First-principles data

Formula & Space group & System & Functional & Remark & Result & observed \\
\hline
MgAu$_2$SiSe$_4$ & Pmn2$_1$ & - & DFT (PBEsol) & - & calculated min. direct gap 1.205 eV & - \\
yttrium magnesium boride YMgB$_4$ & P6/mmm & superlattice, 1/1 stacking & DFT (PBEsol) & - & (ρλ)_ab 14.51 10⁻¹⁶ Ω m²; product of resistivity and electron mean free path along the c direction 16.11 10⁻¹⁶ Ω m²; Poisson's ratio ν$_H$ in the Hill approximation 0.211; longitudinal wave velocity of the polycrystalline aggregate 8.519 km/s; isotropic aggregate V$_S$ 5.153 km/s; Debye temperature from elastic constants 771.0 K & - \\
barium aluminum gallium oxide BaAlGaO$_4$ & Cc & - & DD-RSH-CAM & - & calculated E$_g$ 7.33 eV & - \\
Ag$_2$ScBO$_4$ & I$\bar{4}$ & [100]–[001] shear strain: +1.2% & DFT (PBEsol) & - & total energy per atom referenced to zero strain 0.021 meV atom⁻¹; τ 0.057 GPa & - \\
antifluorite Mg$_2$Si & - & [001]–[110] shear strain: +3% & PBEsol on HSE06 bands + spin-orbit coupling & - & isotropically averaged electron mobility μ$_e$ at room temperature 492.8 cm² V⁻¹ s⁻¹; directionally averaged hole mobility at room temperature 240.9 cm² V⁻¹ s⁻¹ & unstrained Mg2Si (Fm-3m): electron mobility 400 cm²/(V s) (298 K), hole mobility 65 cm²/(V s) (300 K, Hall mobility) \\
Zr$_3$SSe$_5$ & P3m1 & - & HSE06+D3(BJ) & - & calculated min. direct gap 1.507 eV & - \\
Mo-W compound MoW$_3$ & P2/m & - & DFT (PBEsol) & - & calculated E$_g$ 0.00 eV & - \\
AlB$_4$N$_5$ & Imm2 & pressure: 6 GPa & DFT (r2SCAN) & without LO-TO splitting & highest optical phonon frequency at Γ 1180 cm^-1 & - \\
lanthanum titanium niobium germanide La$_2$TiNbGe$_2$ & P$\bar{4}$m2 & (001)-plane biaxial strain: +1% & DFT (r2SCAN) & - & lattice parameter a 4.146 Å; c lattice constant 8.361 Å; ρ 6.516 g/cm³; mean NN distance 2.874 Å; shortest Nb–neighbor distance in the first coordination shell 2.757 Å; longest Nb–neighbour distance in the first coordination sphere 2.932 Å & - \\
Al4Se5S & P1 & - & SOGGA & - & hole effective mass m$_h$* harmonically averaged over directions 1.008 mₑ; maximum zone-centre phonon frequency ω$_{max}$ of the modelled cell 425.1 cm^-1; mixing energy relative to Al$_2$Se$_3$ and Al$_2$S$_3$ in the Cc structure 3.803 meV atom⁻¹ & - \\
cadmium hafnium antimonide CdHfSb & P4/nmm & same cell size and shape as ZnHfSb & DFT (PBEsol) & - & density of states N(E) averaged over approximately E$_F$ ± 0.2 eV 0.358 states/eV per atom & - \\
Y$_3$Se$_2$SF$_3$ & R32 & - & SevenNet-l3i5 (machine-learned potential) & - & isotropic aggregate V$_S$ 2.775 km/s; Debye temperature from elastic constants 352.8 K & - \\
Mn-Rh-Pt-Ga compound MnRhPtGa & F$\bar{4}$3m & - & PET-OMat-S (machine-learned potential) & - & lowest Γ-point phonon frequency excluding acoustic modes (imaginary reported as negative) 123.8 cm^-1 & - \\
beryllium cadmium sulfide BeCd$_4$S$_5$ & I$\bar{4}$m2 & - & r²SCAN+rVV10 & - & calculated E$_g$ 1.79 eV & - \\
calcium platinum nickel silicide CaPtNiSi$_2$ & I$\bar{4}$m2 & - & DFT (PBEsol) & - & density of states N(E) averaged over approximately E$_F$ ± 0.2 eV 0.569 states/eV per atom; Voigt–Reuss–Hill shear modulus 48.68 GPa; isotropic Young's modulus in the Voigt–Reuss–Hill (VRH) scheme 129.1 GPa; c$_{11}$ 192.1 GPa; c$_{12}$ 61.72 GPa; c$_{13}$ 100.9 GPa & - \\
wurtzite CdSe & - & - & PBEsol+D3 & - & atomic volume 27.1 Å3/atom & volume 28.05 Å³/atom (diffraction) \\
CdZn$_3$SSe$_3$ & P3m1 & - & DFT (r2SCAN) & - & atomic volume 23.3 Å3/atom & - \\
Ba$_2$La$_2$O$_2$S$_3$ & C2/m & - & DFT (r2SCAN) & - & calculated E$_g$ 2.65 eV & - \\
Ta2CrFe & Fm-3m & - & hybrid DFT (HSE06) & - & lowest Γ-point phonon frequency excluding acoustic modes (imaginary reported as negative) 174.0 cm^-1 & - \\
Ca$_2$Zn$_2$O$_2$SeTe & P3m1 & - & DFT (PBEsol) & - & ΔE$_f$ -1.71 eV/atom & - \\
Ba$_5$SrO$_2$S$_4$ & C2/m & - & DFT (PBEsol) & - & longitudinal wave velocity of the polycrystalline aggregate 4.218 km/s; isotropic aggregate V$_S$ 2.259 km/s; Debye temperature from elastic constants 251.0 K & - \\
Cr-Au compound CrAu$_5$ & Cmmm & (001)-plane biaxial strain: -1.5% & MACE-MPA-0 (machine-learned potential) & - & atomic volume 17.6 Å3/atom & - \\
hexagonal Sb$_2$Te & P$\bar{3}$m1 & (0001)-plane biaxial strain: +3% & BEEF-vdW & without LO-TO splitting & highest optical phonon frequency at Γ 157 cm^-1 & Sb2Te (P-3m1): highest zone-centre phonon 162 cm⁻¹ (film, Raman at room temperature) \\
Ba$_2$Sr$_2$AsSe$_2$I & P2/m & - & WC & doubtful: it includes the strain energy of another functional's geometry & ΔE$_f$ -1.73 eV/atom & - \\
Hf-Ti-In compound HfTi$_2$In & Pmmm & - & DFT-LDA & - & atomic volume 18.0 Å3/atom & - \\
barium calcium sulfide BaCaS$_2$ & R$\bar{3}$m & (0001)-plane biaxial strain: -0.8% & PET-MAD-S 1.6 (machine-learned potential) & without LO-TO splitting & highest optical phonon frequency at Γ 258 cm^-1 & - \\
RuLaBa$_2$O$_6$ & #148 & [0001] axis strained uniaxially by +1% & DFT (r2SCAN) & not the ground state & atomic volume 15.7 Å3/atom & unstrained RuLaBa2O6 (P-1): volume 15.59 Å³/atom (diffraction) \\
WMoIrCo & Pmmm & +1.2% biaxial strain in the (001) plane & r²SCAN+SOC & - & density of states N(E) averaged over approximately E$_F$ ± 0.2 eV 0.511 states/eV per atom; ⟨v$_F$⟩ 6.010 10⁵ m/s; total energy per atom referenced to zero strain 6.558 meV atom⁻¹; mean in-plane stress (negative in compression) 6.304 GPa & - \\
Mg-Ni-Ag compound Mg$_2$NiAg & Fm$\bar{3}$m & - & DFT (r2SCAN) & - & atomic volume 15.9 Å3/atom & - \\
Na-Rh compound Na$_2$Rh & Fm$\bar{3}$m & pressure: 4 GPa & CHGNet 0.3.0 (machine-learned potential) & - & lowest Γ-point phonon frequency excluding acoustic modes (imaginary reported as negative) 167.8 cm^-1 & - \\
silver sulfide Ag$_2$S & C2/m & - & r²SCAN+D3(BJ) & - & atomic volume 19.1 Å3/atom & Ag2S (P21/c): volume 17.97 Å³/atom (diffraction) \\
ThSe$_2$Cl$_2$ & C2/m & biaxially strained by +3% in the (001) plane, cell otherwise fixed & HSE06+D3(BJ) & - & calculated min. direct gap 1.955 eV; total energy per atom referenced to zero strain 11.95 meV atom⁻¹; mean in-plane stress (negative in compression) 2.146 GPa & - \\